Computed values

Ge₂SnSiO₈ [P1, #1] was studied in LAK (remark: doubtful), where its hole mass (harmonic mean over directions) equals 6.668 m_e.

Within GGA-PBE, a (001) slab of RuNiGeSi [P2₁, #4] (9.4 Å film) (remark: doubtful: it includes the strain energy of another functional's geometry) is found to have a surface energy of 1.51 J/m2.

Within HSE06@PBE, a neutral W-on-Mo antisite (site 1 of 2) in WMo3S8 [P-6m2] (48-atom cell) is found to have a computed widest gap near the Fermi level of 1.406 eV and a computed gap between filled and empty levels of 1.406 eV.

Within r²SCAN, a neutral native Se interstitial (Seᵢ) in Nb₂Se₃ [P1̄, #2] (30-atom cell) is found to have a density of states within about 0.4 eV of the Fermi level of 0.396 states/eV per atom.

Within PET-OMat-S (machine-learned potential), the (10-10) surface of InScS3 [P63/mmc] (10.8 Å film) is found to have a surface energy of 0.40 J/m2.

Within GGA-PBEsol, As substituting for Ge (site 3 of 6) in SiGe [P3m1] (1 in 18) (remark: doubtful: it includes the strain energy of another functional's geometry) is found to have a substitution energy of 0.51 eV.

A (111) slab of HgAg₃ [Pm3̄m, #221] (7.1 Å film) was studied in DFT-LDA, where its surface energy equals 0.94 J/m2.

Within GGA-PBEsol, a (101) slab of CuAl2-type FeGe₂ (5.6 Å film) (remark: not the ground state) is found to have a mean distance to the nearest neighbour of 2.412 Å, a distance between the film's outermost nuclei of 4.287 Å and a shortest distance between two atoms of 2.371 Å.

β-MnB was studied in GGA-PBEsol, where its lattice constant a equals 5.376 Å, its lattice constant b equals 2.969 Å, its lattice constant c equals 4.074 Å, its density equals 6.715 g/cm³, its mean distance to the nearest neighbour equals 1.973 Å and its shortest distance between two atoms equals 1.801 Å. In experiments on it, a = 5.58, b = 2.98, c = 4.15 Å (room-temperature XRD, on the paper's own axes) and the density is 6.45 g/cm³ (FeB type, directly measured, not X-ray, direct density measurement).

Ge substituting for B (next to 1 N) in B2NP [R3m] (1 in 14) was studied in GGA-PBEsol, where its lattice constant a equals 2.935 Å, its lattice constant c equals 14.72 Å, its mean distance from the doped site to its nearest neighbour equals 1.875 Å and its change in volume per atom equals 5.028 %.

Within PET-OMat-S (machine-learned potential), Sn on the Al site (SnAl) in Ga₃AlN₂As₂ [P3m1, #156] (1 in 4) is found to have a substitution energy of 1.87 eV.

Within MACE-MPA-0 (machine-learned potential), a (100) slab of La₂Ni₂Ga₃Al [Cmmm, #65] (8.5 Å film) is found to have a surface energy of 1.10 J/m2.

NaHg₂SI [P4/mmm, #123] was studied in GGA-PBEsol (remark: doubtful: it includes the strain energy of another functional's geometry), where its energy of mixing from Na3SI and Hg3SI in the Pm-3m structure equals -60.48 meV/atom.

Within MACE-MPA-0+D3(BJ) (machine-learned potential), a neutral O interstitial (Oᵢ) in Sb₂Se₃ [Pnma, #62] (40-atom cell, Sb-rich) is found to have a formation energy of -1.26 eV.

A neutral Sc vacancy in ScInN2 [R-3m] (32-atom cell) was studied in r²SCAN (remark: doubtful: the moment doesn't fit the electron count, so bands are partly filled on this k-mesh), where its net spin moment of the cell equals 2.743 μB and its largest spin moment on one atom equals 0.430 μB.

Within HSE06@PBE, rhombohedral WS₂ is found to have a computed smallest direct gap of 2.452 eV. In the lab, it shows a smallest direct gap of 2.06 eV (3R, 77 K, A exciton transition energy, exciton binding not added).

SnSSe [P3m1, #156] was studied in HSE06@PBE, where its computed widest gap near the Fermi level equals 0.967 eV and its computed gap between filled and empty levels equals 0.967 eV. Measurements on SnSSe (alloy, P-3m1) find a band gap of 1.59 eV (nanostructure, diffuse reflectance).

Sb on the Nb site (SbNb) in NbO₂ [I4₁/a, #88] (1 in 8) was studied in GGA-PBEsol, where its lattice constant a equals 9.645 Å, its lattice constant c equals 6.138 Å, its mean distance from the doped site to its 6 nearest neighbours equals 2.187 Å and its change in volume per atom equals 3.417 %.

Within GGA-PBE, a sheet of ScSbSeTe₂ is found to have an electron affinity of 4.64 eV.

A sheet of HfSnS2Se2 was studied in LAK (remark: doubtful), where its ionization potential equals 6.21 eV.

Within PBE+D3(BJ), Sb on the Mo site (SbMo) (next to 2 Mo, 2 Se and 4 Te) in MoSeTe [Pm, #6] (12.5% Sb) is found to have a density of states within about 0.4 eV of the Fermi level of 0.417 states/eV per atom.

Within PBE+D4, a (100) slab of HInO₂ [Pmn2₁, #31] (13.3 Å film) is found to have a computed band gap of 1.52 eV. As measured, HInO2 (Pmn21) has an optical gap of 3.7 eV (at an unstated temperature, by diffuse reflectance, on a powder).

Al₆AsP₂Sb₃ [Cm, #8] was studied in GGA-PBEsol, where its mean distance from As to its 4 nearest neighbours equals 2.519 Å and its mean distance from P to its 4 nearest neighbours equals 2.437 Å.

Hf on the Nb site (HfNb) in TaNbC₂ [P4/mmm, #123] (1 in 8) was studied in vdW-DF-cx (remark: doubtful: it includes the strain energy of another functional's geometry), where its substitution energy equals -0.94 eV.

NbSnSeS3 [Pm] was studied in PBE+D3(BJ), where its lattice constant a equals 5.683 Å, its lattice constant b equals 3.533 Å, its lattice constant c equals 6.557 Å, its density equals 4.880 g/cm³, its mean distance to the nearest neighbour equals 2.504 Å and its β of the conventional cell equals 91.29 °.

BaPbGe2O6 [P4/mmm] was studied in GGA-PBEsol, where its lattice constant a equals 3.887 Å, its lattice constant c equals 7.754 Å, its density equals 8.301 g/cm³, its mean distance to the nearest neighbour equals 2.093 Å and its mean distance from Pb to its 12 nearest neighbours equals 2.729 Å.

LiCl [Immm, #71] (under +1.5% of biaxial strain in the (110) plane) was studied in HSE06@PBE, where its computed widest gap near the Fermi level equals 7.695 eV and its computed gap between filled and empty levels equals 7.695 eV. Experimentally, unstrained LiCl (Fm-3m) has a band gap of 9.4 eV.

Within PET-OMat-S (machine-learned potential), LuNi₂B₂C [I4/mmm, #139] is found to have a volume of 10.5 Å³/atom.

A neutral O vacancy (next to 1 Al, 2 Ga and 1 Mg) in MgGaAlO4 [Imma] (28-atom cell) was studied in GGA-PBEsol, where its mean outward shift of the defect site's first shell of neighbours equals -0.060 Å and its largest shift of a host atom equals 0.139 Å.

A (112̄0) slab of InGaAsSb [R3m, #160] (8.8 Å film) was studied in GGA-PBE, where its ionization potential equals 4.74 eV.

Within GGA-PBEsol, a (001) slab of TiO₂(B) [C2/m, #12] (6.3 Å film) is found to have an electron affinity of 4.63 eV. Experimentally, TiO2 (rutile, P42/mnm) has an electron affinity of 3.9 eV (approximate).

A sheet of 1T-TaS₂ [P3̄m1, #164] (2 layers) was studied in r2SCAN+D3(BJ), where its mean distance to the nearest neighbour equals 2.466 Å, its height between the outermost atoms equals 8.971 Å and its mean spacing of the layers equals 5.934 Å.